First-principles data

PBE+D3(BJ) gives a 2D sheet of BiVC2 (space group P63mc) (1L) (remark: doubtful) an ionization energy of 5.84 eV. r²SCAN+SOC predicts that a (110) film of In2TeSe (about 9 Å thick ({100} on the underlying cubic axes), with La for the outermost In) (remark: doubtful: the k-mesh, or the interpolation on it, may be too coarse) has a work function of 3.64 eV. PBE predicts that a substitutional tin impurity at the hafnium site (Sn_Hf) in rock-salt HfN (6.25% Sn substitution) has a density of states within about 0.4 eV of the Fermi level of 0.290 states/eV per atom. PET-OMat-S (machine-learned potential) predicts that TiNiAl4 (space group Amm2) has a lowest optical phonon at the zone centre (negative if imaginary) of 123.8 cm⁻¹. PBEsol gives PaSb2(1 0 0) (space group P4/nmm) (thickness t = 4.3 Å) a density of states within about 0.2 eV of the Fermi level of 1.008 states/eV per atom. PBE0@PBE predicts that a sheet of 4H-SnS2 (space group P63mc) (1 layer) has a computed smallest direct gap of 3.385 eV. Measurements on bulk SnS2 (P-3m1) find a smallest direct gap of 2.88 eV (optical measurement). HSE06@PBE predicts that the (10-10) surface of 6H-ZnS (space group P63mc) (7.8 Å film) has an electron affinity of 3.89 eV. In the lab, ZnS (zincblende, F-43m) shows an electron affinity of 3.9 eV. PBEsol gives gamma-Si3N4 (space group Fd-3m) a static dielectric constant of 12.4. Experimentally, Si3N4 (phase not stated) has a static permittivity of 7.5 (300 K). PBE gives a substitutional aluminum impurity at the nickel site (Al_Ni) (next to 3 As and 3 Se) in Ni4As3Se5 (space group R3) (1-in-8 replacement) (remark: doubtful: it includes the strain energy of another functional's geometry) a substitution energy of -0.28 eV. PBE gives BiSbTe3 (space group Immm) a formation energy of -0.02 eV per atom. PBEsol gives Ni2In3(0001) (space group P-3m1) (thickness t = 21.5 Å) (remark: doubtful: it includes the strain energy of another functional's geometry) a surface energy of 1.21 J/m². PBEsol gives marcasite-type CuSe2(0 1 0) (thickness t = 12.2 Å) a work function of 5.10 eV. PET-MAD-S 1.6 (machine-learned potential) gives Ga substituting for Sn (10-fold site) in PtAuSn4 (space group R-3m) (1 in 16) a substitution energy of -0.18 eV. LDA gives a substitutional boron impurity at the silicon site (B_Si) in alpha-cristobalite SiO2 (space group P41212) (12.5% B substitution) a net spin moment of the cell of 1 μB and a largest spin moment on one atom of 0.187 μB. PET-MAD-S 1.6 (machine-learned potential) gives the (10-10) surface of wurtzite AlN (space group P63mc) (10.8 Å film) a surface energy of 2.37 J/m². PET-MAD-S 1.6+D3(BJ) (machine-learned potential) gives a neutral tellurium monovacancy (V_Te) (site 4 of 6) in BiSb3Te6 (space group P1) (30-site supercell, all Δμ = 0 relative to the elemental phases) a formation energy of 1.65 eV. PBE predicts that ordered In0.6Al0.2Ga0.2As0.2Sb0.8 (space group Cm) has a mean distance from Al to its 4 nearest neighbours of 2.648 Å and a mean distance from Ga to its 4 nearest neighbours of 2.701 Å. PBE+D3 predicts that a neutral gallium monovacancy (V_Ga) (site 3 of 4) in delta-GaSe (48-site supercell, μ_Ga at the Ga-rich limit) (remark: doubtful: it includes the strain energy of another functional's geometry) has a formation energy of 2.59 eV. MACE-MPA-0 (machine-learned potential) gives ordered Sr0.5Ca0.5O (space group P-6m2) a volume of 15.9 Å³ per atom. PBEsol+D3(BJ) predicts that ordered Si1.5Ge0.5C(1 0 0) (space group I-4m2) (thickness t = 9.8 Å) has a work function of 4.48 eV. PBE gives ScBiAl2O6 (space group R3) an electron effective mass of 0.64 electron masses. PBEsol gives V2MnFe(1 1 0) (space group P4/mmm) (thickness t = 4.0 Å) (remark: doubtful) a mean distance to the nearest neighbour of 2.286 Å, a distance between the film's outermost nuclei of 1.956 Å and a shortest distance between two atoms of 2.284 Å. PBEsol+D3(BJ) predicts that Cl substituting for S (site 2 of 3) in Sn2S3Se (space group P3m1) (under +1% of biaxial strain in the (0001) plane, 1 in 12) has a computed widest gap near the Fermi level of 0.477 eV and a computed gap between filled and empty levels of 0.000 eV. PBEsol gives a neutral gold monovacancy (V_Au) in AuBeSb (space group Cmc21) (cell size N_atoms = 24) a mean outward shift of the defect site's first shell of neighbours of -0.145 Å and a largest shift of a host atom of 0.386 Å. EAM (force field) gives TaFe (space group Pm-3m) an energy of mixing from Ta and Fe in the Im-3m structure of -425.7 meV/atom. SevenNet-l3i5+D3(BJ) (machine-learned potential) gives a 2D sheet of MoSTe (space group P63mc) (4 ML) a cleavage energy of 0.60 J/m². PET-OMat-S (machine-learned potential) predicts that TiSiC2(11-20) (space group P3m1) (thickness t = 6.4 Å) has a surface energy of 1.87 J/m². PBEsol+D3 gives ordered K0.5Li0.5BiO3 (space group R32) a formation energy of -1.12 eV per atom. PET-OMat-S (machine-learned potential) predicts that SrPtZnGa(11-20) (space group R3m) (thickness t = 8.7 Å) has a surface energy of 0.73 J/m². LDA gives a neutral Al vacancy in Al2Cu (space group P-3m1) (27-atom cell, Cu-rich) (remark: doubtful: it includes the strain energy of another functional's geometry) a formation energy of 1.26 eV. r2SCAN predicts that GaB5Sb3As3 (space group Cm) has a formation energy of 0.21 eV per atom. MEAM (force field) gives CoNiAl2 (space group P21) (remark: without LO-TO splitting) a highest zone-center phonon of 448 cm⁻¹.